MACE-MPA-0 (machine-learned potential) gives SnGe2SiO8 in Cmmm an average volume per atom of 10 Å3/atom. rev-vdW-DF2 gives Sn5MgO6 in P4mm an average volume per atom of 18 Å3/atom. DFT-PBE gives rock-salt NaF in Fm-3m an average volume per atom of 13 Å3/atom. Experiment gives NaF (Fm-3m) a volume of 12.49 Å³/atom (341 K, diffraction). PET-MAD-S 1.6 (machine-learned potential) predicts that ZnCdTe2 in P-4m2 (remark: without LO-TO splitting) has an ω_max(Γ) of 172 cm-1.